Calculations on a (10$\bar{1}$0)-oriented surface of hexagonal K-Pd-Hg compound K$_{3}$Pd$_{8}$Hg (P6$_{3}$/mmc) with r2SCAN meta-GGA yield a specific surface energy of 0.76 J/m2.

With r2SCAN meta-GGA, we obtain for BaNb3O6 (P63/mcm) a surface energy of the most stable facet and termination of 0.96 J/m2.

With r2SCAN meta-GGA, we obtain for a (001)-oriented surface of tetragonal thorium cobalt silicide (ThCo$_{2}$Si$_{2}$) (I4/mmm) (remark: on the Th side of (001), next to Si and Th) a H$_{2}$ dissociated-state energy with the fragments next to each other (r2SCAN meta-GGA) of -0.58 eV.

Calculations on a (110)-oriented surface of orthorhombic KSrSiTe$_{3}$ (Cmcm) with r2SCAN meta-GGA yield a specific surface energy of 0.31 J/m2.

With an estimate of Ce³⁺'s light (PBEsol ΔSCF and a learned potential's force constants, scaled to measurement), we obtain for tetragonal BaY$_{2}$AlO$_{4}$N (I4/mcm) a predicted energy of the 5d–4f luminescence of Ce³⁺ of 1.70 eV.

With HSE06 hybrid DFT, we obtain for orthorhombic gold rhenium oxide (AuReO$_{4}$) (Cmcm) a computed direct band gap of 3.41 eV.

With r²SCAN+U, we obtain for orthorhombic potassium cobalt oxide (KCo$_{2}$O$_{4}$) (Pmmn) a K$_{0}$ of 96 GPa.

Calculations on TlBaCaY(C2O4)4·8H2O (I-4) with r²SCAN+rVV10 yield a formation enthalpy of -1.50 eV per atom.